Simulation summary

According to SevenNet-0 (machine-learned potential), InPd2Sr2 in C2/c, #15 (+3% biaxial strain in the (100) plane) has a volume of 27.0 Å³ per atom. In experiments on unstrained InPd2Sr2 (C2/c), the volume is 25.54 Å³/atom (diffraction).

At the LDA level, NiAs-type MnSe (-2% biaxial strain in the (0001) plane) shows a volume of 16.8 Å³ per atom. Experiment gives unstrained MnSe (P63mc) a volume of 24.70 Å³/atom (diffraction).

According to PBE, Al4Mn2NiZn in Pmmm, #47 has a volume of 13.4 Å³ per atom.

At the PBEsol level, In3Mg in Pm-3m, #221 shows a volume of 23.8 Å³ per atom.

At the PBEsol level, Ag2Cu5Mn3 in P4/mmm, #123 shows a volume of 13.1 Å³ per atom.

At the PBE level, Ba2NbO6Sn in P4/mmm, #123 (-1.5% biaxial strain in the (001) plane) shows a volume of 14.7 Å³ per atom.

At the PBEsol level, CdCo4O5 in Cm, #8 shows a volume of 11.5 Å³ per atom.

According to PET-OMat-S (machine-learned potential), CdF3HMg in Cmcm, #63 (at 9 GPa) has a volume of 11.7 Å³ per atom.

According to PBE+U, Co15Ga2Gd2 in R-3m, #166 has a volume of 13.1 Å³ per atom.

At the r2SCAN level, PbGe in P-3m1 shows a volume of 31.9 Å³ per atom.

According to r2SCAN, Pt in Fm-3m, #225 has a volume of 15.3 Å³ per atom. In experiments on it, the volume is 15.09 Å³/atom (diffraction).

According to vdW-DF-cx, Hf3SSe4Te in Cm, #8 has a volume of 25.3 Å³ per atom.

According to LDA, Au2In2PdSb in P-4m2, #115 has a volume of 21.6 Å³ per atom.

At the PBEsol level, O6Sr2TiZr in Amm2, #38 shows a volume of 13.2 Å³ per atom.

At the PBEsol level, InGaPAs in R3m (+0.75% uniaxial strain along [0001]) shows a volume of 24.1 Å³ per atom.

At the MACE-MPA-0 (machine-learned potential) level, Hf2WMo3N6 in P3m1 (at 1.5 GPa) shows a volume of 10.7 Å³ per atom.